Al1 N1, put: acceptor, on: cation, density: 19, kelvin: 700, level: hse06; the equilibrium of acceptors and holes (r²SCAN, with HSE06's dopant levels and band edges); log10 of the free hole concentration in cm⁻³ at 700 K: 9.4; Fermi energy EF above the valence band maximum at 700 K: 1.51 eV
orthorhombic Fe2 O5 Ti1 in #63, element: Fe; PBEsol+U+V (U and V by linear response); maximum atomic moment m_max within PBEsol+U+V: 3.84 Bohr magnetons
monoclinic Sb3 Se6 Sm1 in #11; r²SCAN+rVV10 (remark: 4f moments left out); magnetic moment per atom: 0.00 Bohr magnetons per atom
orthorhombic C1 Os2 Si1 Y1 in #63; r²SCAN+rVV10; average volume per atom: 15.1 Å³/atom
orthorhombic Hg1 Se2 Y4(130) surface in #63; r²SCAN+rVV10; work function φ: 3.27 eV
tetragonal Hg1 Rb2 Sn1 Te4(110) surface in #121; r2SCAN; E_vac − E_VBM: 3.44 eV
CaMnGeO4 in Pnma; r²SCAN+U; energy to create one oxygen vacancy on a crystal facet: 3.65 eV
monoclinic Pt6 Si5(102) surface in #11; r2SCAN; work function φ: 4.95 eV
rhombohedral Al1 O3 V1(100) surface in #148; r²SCAN+U; energy of adsorption of NH3 at a metal or metalloid ion site: -1.35 eV
Ba2Rh2Sn in C2/c; r2SCAN; magnetic moment per atom: 0.00 Bohr magnetons per atom
tetragonal Ca4 O5 Zn1 in #79; r²SCAN+rVV10, averaged at 300 K; average hole effective mass: 2.64 m₀
cubic Bi3 Sr1 in #221; r2SCAN; modulus of rigidity (G): 13 GPa; Young's modulus E: 35 GPa
orthorhombic Li2 O6 Sn1 Te1 in #34; HSE06; computed minimum vertical gap between the valence and conduction bands: 4.25 eV; vs lab value: band gap 4.0 eV
triclinic F4 Li1 O1 V1 in #2; r2SCAN; computed minimum vertical gap between the valence and conduction bands: 2.34 eV
orthorhombic Ag2 Ge1 Hg1 S3 Se1 in #31; HSE06; computed minimum vertical gap between the valence and conduction bands: 1.10 eV
Si2Se in Cmcm; PBEsol; ΔEf: -0.15 eV per atom
orthorhombic F8 Mn3 Tl2 in #65; r²SCAN+U; largest local moment: 4.23 Bohr magnetons; magnetisation μ0M: 0.00 T; E(lowest non-FM order) − E(FM): -22 meV per magnetic atom
cubic Os1 Pt1 Sc2(110) surface in #225; r2SCAN; surface energy γ: 2.03 J m⁻²
tetragonal Ca1 Ga1 N1 in #129; HSE06; computed band gap: 0.00 eV
monoclinic F1 Li1 O3 S1 in #12; r2SCAN; magnetic moment per atom: 0.00 Bohr magnetons per atom
triclinic Cr1 F48 In8 P7 in #1; r2SCAN (remark: the magnetic order is undecided); magnetic moment per atom: 0.02 Bohr magnetons per atom
NaZnAs in P4/nmm, (001) surface; r2SCAN; E_vac − E_VBM: 2.51 eV
Eu5Al9 in R-3m; r2SCAN; modulus of rigidity (G): 41 GPa; Young's modulus E: 98 GPa
tetragonal Ba1 Ga1 Mg2 Si1(112) surface in #107; r2SCAN (remark: on the Si side of (112), next to Ba, Mg and Si); H2 dissociated-state energy with the fragments next to each other (r2SCAN meta-GGA): -1.19 eV